DFT results

According to evGW@r2SCAN, LaBi2O4I (space group P4/mmm, #123) has a calculated minimum direct energy gap of 3.138 eV.

At the DFT-HSE06 level, Mg7Se5Te2 (space group R3m, #160) (+2% uniaxial strain along [11-20], other dimensions held) shows a calculated minimum direct energy gap of 2.374 eV.

According to r2SCANh, Pb3HgSnS5 (space group R3m, #160) has a calculated minimum direct energy gap of 0.875 eV.

At the HSEsol level, RbKOsO2F4 (space group Cm, #8) (at 12 GPa) shows a calculated minimum direct energy gap of 3.093 eV.

According to rev-vdW-DF2, CO2 (space group P42/mnm) (at 4 GPa) (remark: doubtful: two programs disagree under rev-vdW-DF2) has a calculated minimum direct energy gap of 7.048 eV.

According to DD-r2SCANH, K2CAs2 (space group I4/mmm, #139) has a calculated minimum direct energy gap of 2.942 eV.

At the DD-RSH-CAM level, Rb2MgH4 (space group I4/mmm, #139) shows a calculated minimum direct energy gap of 6.124 eV.

According to SG4, Bi2TeO6 (space group Cmce, #64) has a calculated minimum direct energy gap of 1.373 eV.

According to vdW-DF2, SrGeP2O8 (space group C2/m) (+2.4% biaxial strain in the (001) plane) has a calculated minimum direct energy gap of 3.210 eV.

According to GW (G₀W₀@HSE06), AlBiSe (space group Pnma, #62) has a calculated minimum direct energy gap of 1.651 eV and a median optical excitation energy of 4.397 eV.

According to DFT-PBEsol, Sc2In2Al3N7 (space group Cm, #8) (-2.4% uniaxial strain along [010]) has a calculated minimum direct energy gap of 2.223 eV.

At the DFT-HSE06 level, Ag3Zn6Ga2BO12 (space group I222, #23) (+0.75% biaxial strain in the (010) plane) shows a calculated minimum direct energy gap of 1.686 eV.

At the DFT-HSE06 level, Pb2Hf7O16 (space group R-3, #148) (+3.6% shear strain between [1-100] and [0001]) shows a calculated minimum direct energy gap of 4.873 eV, an elastic strain energy of 5.079 meV atom⁻¹ and a shear stress of 3.616 GPa.

At the DFT-PBEsol level, epsilon-bismuth(III) oxide (+2% uniaxial strain along [100], other dimensions held) shows a calculated minimum direct energy gap of 2.264 eV. In experiments on unstrained Bi2O3 (β, tetragonal, P-421c), the band gap is 2.58 eV.

According to DFT-HSE06, Ge2Si7C (space group Imm2) has a calculated minimum direct energy gap of 0.497 eV.

According to DFT-PBEsol, cubic Hf3N4 (space group I-43d) (+3% biaxial strain in the (110) plane) has a calculated minimum direct energy gap of 0.843 eV. In the lab, unstrained Hf3N4 (I-43d) shows a band gap of 2.05 eV (soft X-ray absorption and emission spectroscopy).

According to rev-vdW-DF2, NiN4H6O4 (space group C2/m) (at 6 GPa) has a calculated minimum direct energy gap of 1.333 eV.

At the DFT-HSE06 level, C14H18Br2At2N2 (space group P-1, #2) shows a calculated minimum direct energy gap of 3.436 eV.

According to WC, Ca2ZnO3 (space group P-3m1) has a calculated minimum direct energy gap of 3.260 eV.

According to TASK, Ag2MgSiO4 (space group I-4, #82) (at 8 GPa) has a calculated minimum direct energy gap of 2.291 eV.

At the DFT-HSE06 level, MgHgZnTe3 (space group Imm2) (+1.8% shear strain between [010] and [001]) shows a calculated minimum direct energy gap of 1.479 eV, a hole effective mass (harmonic mean over directions) of 0.265 m0, an elastic strain energy of 0.747 meV atom⁻¹ and a shear stress of 0.405 GPa.

According to DFT-r2SCAN, Mg2SnSiN4 (space group I-4) (-2% uniaxial strain along [001]) has a calculated minimum direct energy gap of 3.007 eV.

At the RS-DDH level, SnO (stannous oxide) (space group Pmn21, #31) shows a calculated minimum direct energy gap of 2.860 eV. Experimentally, SnO (P4/nmm) has a smallest direct gap of 2.5 eV.

According to DFT-HSE06, BeHgMgS3 (space group Imm2, #44) has a calculated minimum direct energy gap of 2.583 eV and a median optical excitation energy of 7.378 eV.

According to DFT-HSE06, CrNiF6 (space group R-3, #148) (-3% biaxial strain in the (0001) plane) has a calculated minimum direct energy gap of 2.771 eV, a maximum local spin moment of 1.813 μB, an elastic strain energy of 2.990 meV atom⁻¹ and a mean in-plane stress σ_∥ (positive = tensile) of -1.382 GPa.

According to PBE0, rock salt quicklime (space group Fm-3m, #225) (+2.4% uniaxial strain along [110]) has a calculated minimum direct energy gap of 6.391 eV. Experimentally, unstrained CaO (NaCl structure, Fm-3m) has a smallest direct gap of 6.88 eV (2 K, at X).

According to DFT (LDA), Ga7AlSe5S3 (space group P3m1, #156) (at 3 GPa) has a calculated minimum direct energy gap of 1.175 eV.

At the r2SCAN+D3(BJ) level, CH8N4O4S (space group P-1, #2) shows a calculated minimum direct energy gap of 5.890 eV.

According to optB86b-vdW, TaCoSi (space group R-3m, #166) (remark: doubtful: the gap is so narrow that the bands may be crossed or inverted) has a calculated minimum direct energy gap of 0.086 eV.

At the DFT-HSE06 level, CsHgGaF6 (space group P312, #149) (+3% shear strain between [11-20] and [1-100]) shows a calculated minimum direct energy gap of 5.169 eV, an elastic strain energy of 0.587 meV atom⁻¹ and a shear stress of 0.286 GPa.

According to PBE0, Sn4S6SeTe (space group R3m, #160) has a calculated minimum direct energy gap of 1.766 eV.

At the DFT-HSE06 level, ZrTiNi2Si2 (space group R3m, #160) (on the lattice of ZrTiPt2Si2) shows a calculated minimum direct energy gap of 1.372 eV, a polycrystalline shear modulus in the Voigt-Reuss-Hill approximation of 63.20 GPa, a Young's modulus E in the Hill approximation of 148.1 GPa, an elastic tensor component C11 of 165.8 GPa, an elastic tensor component C12 of 31.34 GPa and an elastic tensor component C13 of 30.11 GPa.